Compound	Space group	System	Method	Remark	Result	experiment
MnFePtCo	P4mm	-	MACE-MPA-0 (machine-learned potential)	-	polycrystalline shear modulus in the Voigt-Reuss-Hill approximation 63.88 GPa; E_VRH 171.7 GPa; second-order elastic constant C11 265.7 GPa; second-order elastic constant C12 94.87 GPa; second-order elastic constant C13 182.3 GPa; second-order elastic constant C33 224.3 GPa	-
YAg4In	F-43m	-	PET-OMat-S (machine-learned potential)	-	polycrystalline shear modulus in the Voigt-Reuss-Hill approximation 30.04 GPa; E_VRH 79.86 GPa; second-order elastic constant C11 105.5 GPa; second-order elastic constant C12 64.22 GPa; second-order elastic constant C44 38.67 GPa	-
Mn2Co4HgGe	R-3m	-	SevenNet-l3i5 (machine-learned potential)	-	polycrystalline shear modulus in the Voigt-Reuss-Hill approximation 37.50 GPa; E_VRH 105.5 GPa; second-order elastic constant C11 288.2 GPa; second-order elastic constant C12 172.3 GPa; second-order elastic constant C13 133.5 GPa; second-order elastic constant C33 258.7 GPa	-
diamond-cubic Ge	-	-	GFN1-xTB (tight binding)	-	polycrystalline shear modulus in the Voigt-Reuss-Hill approximation 32.77 GPa; E_VRH 84.94 GPa; second-order elastic constant C11 103.9 GPa; second-order elastic constant C12 52.22 GPa; second-order elastic constant C44 38.42 GPa; ν_VRH 0.296	shear modulus = 52 GPa (300 K, sqrt(C44(C11-C12)/2) from single-crystal constants), Young's modulus = 128 GPa, C11 = 128.53 GPa (single crystal, 293 K, high purity), C12 = 48.26 GPa (diamond, single crystal, 298 K), C44 = 68.3 GPa (diamond, 298 K, ultrasound), Poisson's ratio = 0.278 (diamond cubic, 125 to 375 K)
Ca3PF3	Pm-3m	-	SevenNet-0 (machine-learned potential)	-	polycrystalline shear modulus in the Voigt-Reuss-Hill approximation 31.29 GPa; E_VRH 79.25 GPa; second-order elastic constant C11 114.0 GPa; second-order elastic constant C12 27.83 GPa; second-order elastic constant C44 25.20 GPa; ν_VRH 0.267	-
NbTaO4	Pmn2_1	-	PET-MAD-S 1.6 (machine-learned potential)	-	polycrystalline shear modulus in the Voigt-Reuss-Hill approximation 85.23 GPa; E_VRH 226.9 GPa; ν_VRH 0.331; longitudinal wave speed cL in a polycrystal 6.524 km/s; transverse acoustic velocity vT in polycrystalline form 3.276 km/s; θD from elastic constants 480.8 K	-
Ga2O3	R-3c	constrained to the Al2O3 lattice	DFT-PBE	-	polycrystalline shear modulus in the Voigt-Reuss-Hill approximation 119.3 GPa; E_VRH 322.1 GPa; second-order elastic constant C11 550.1 GPa; second-order elastic constant C12 310.1 GPa; second-order elastic constant C13 261.6 GPa	Ga2O3 (R-3c): Young's modulus = 283.4 GPa (film, (0001) face, nanoindentation); unstrained Ga2O3 (C2/m): shear modulus = 79.9 GPa (single crystal, resonant ultrasound spectroscopy)
CsCdIBr2	P4/mmm	-	DFT-PBE	-	polycrystalline shear modulus in the Voigt-Reuss-Hill approximation 10.29 GPa; E_VRH 26.71 GPa; second-order elastic constant C11 38.83 GPa; second-order elastic constant C12 15.39 GPa; second-order elastic constant C13 12.91 GPa	-
InGaAs2	P3m1	-	DFT-PBE	doubtful	polycrystalline shear modulus in the Voigt-Reuss-Hill approximation 27.64 GPa; E_VRH 70.58 GPa; second-order elastic constant C11 89.11 GPa; second-order elastic constant C12 40.37 GPa; second-order elastic constant C13 24.96 GPa; second-order elastic constant C33 115.9 GPa	-
Cd2SSe	P-4m2	-	DFT-PBE	-	polycrystalline shear modulus in the Voigt-Reuss-Hill approximation 16.01 GPa; E_VRH 43.33 GPa; second-order elastic constant C11 76.00 GPa; second-order elastic constant C12 28.82 GPa; second-order elastic constant C13 43.19 GPa	-
CoRuNi2	C2/m	-	PET-OMat-S (machine-learned potential)	-	polycrystalline shear modulus in the Voigt-Reuss-Hill approximation 101.6 GPa; E_VRH 260.7 GPa; ν_VRH 0.283; longitudinal wave speed cL in a polycrystal 5.821 km/s; transverse acoustic velocity vT in polycrystalline form 3.203 km/s; θD from elastic constants 469.1 K	-
K2TaVO6	Fm-3m	-	DFT-PBEsol	-	polycrystalline shear modulus in the Voigt-Reuss-Hill approximation 114.7 GPa; E_VRH 287.6 GPa; second-order elastic constant C11 354.2 GPa; second-order elastic constant C12 115.6 GPa; second-order elastic constant C44 111.7 GPa	-
Sc2InGaS6	P-6m2	-	MACE-MPA-0 (machine-learned potential)	-	polycrystalline shear modulus in the Voigt-Reuss-Hill approximation 20.54 GPa; E_VRH 56.60 GPa; second-order elastic constant C11 102.0 GPa; second-order elastic constant C12 77.57 GPa; second-order elastic constant C13 57.52 GPa; second-order elastic constant C33 108.2 GPa	-
CdMgSSe	R3m	-	DFT (LDA)	-	polycrystalline shear modulus in the Voigt-Reuss-Hill approximation 17.05 GPa; E_VRH 46.67 GPa; second-order elastic constant C11 88.58 GPa; second-order elastic constant C12 48.44 GPa; second-order elastic constant C13 42.04 GPa	-
Al3PAsSb	Imm2	constrained to the Ga3PAsSb lattice	PET-MAD-S 1.6 (machine-learned potential)	-	polycrystalline shear modulus in the Voigt-Reuss-Hill approximation 36.89 GPa; E_VRH 93.63 GPa; ν_VRH 0.269; longitudinal wave speed cL in a polycrystal 5.705 km/s; transverse acoustic velocity vT in polycrystalline form 3.207 km/s; θD from elastic constants 369.3 K	-
HgSnSeTe	P4/mmm	-	PET-MAD-S 1.6 (machine-learned potential)	-	polycrystalline shear modulus in the Voigt-Reuss-Hill approximation 21.73 GPa; E_VRH 57.04 GPa; second-order elastic constant C11 94.52 GPa; second-order elastic constant C12 49.70 GPa; second-order elastic constant C13 26.43 GPa; second-order elastic constant C33 72.75 GPa	-